crystal, space group, system, functional, remark, result, observed
K3Bi4Te8, P-3m1, (0001) surface, r2SCAN, -, work function 5.88 eV, -
"Zr on nitride planes Al·Al·Al·Al·Al·Al·Ga on GaN at −1.1% strain, In in channel plane 2", -, -, PBE, planes in order from the GaN, ns 10.9 10¹²/cm²; average barrier height 1.88 eV; smallest out-of-plane buckling of a nitride atomic layer 0.60 Å; depth of the two-dimensional electron system (2DES) 3.85 Å; intersubband spacing 0.897 eV, -
sulvanite-type copper tantalum telluride, -, (110) surface, "DD-RSH-CAM, with the vacuum from r2SCAN+rVV10", -, IP (DD-RSH-CAM) 4.99 eV; DD-RSH-CAM electron affinity 3.09 eV, -
CeRuB2, Pnma, (101) surface, PBE, -, surface formation energy 1.68 J m⁻², -
ilmenite-type lithium niobate, R-3, -, "the learned potential PET-MAD, at its own relaxed structure and not DFT's", -, MLIP-relaxed volume 11.07 Å³/atom; MLFF-predicted E_form after MLFF relaxation -2.768 eV/atom; MLIP energy above competing phases (MLIP-relaxed structures) 35 meV/atom, "volume = 11.26 Å³/atom (diffraction); LiNbO3 (hexagonal, R3c): formation enthalpy = -1365.2 kJ/mol (298 K)"
ErRhGa, Pnma, -, r2SCAN, 4f moments left out, net magnetization 0.00 μ_B/atom, -
Si(O)(O)–Si dimer bearing HO on the left and CCH on the right (−0.5% applied strain), -, -, r2SCAN ΔSCF with a full core hole, -, shift in 2p binding energy of the Si atom on the left 2.65 eV; ΔEB(Si 2p) of the right atom 0.67 eV, -
K2Tl10U3O15, C2/m, -, r2SCAN, -, net magnetization 0.00 μ_B/atom, -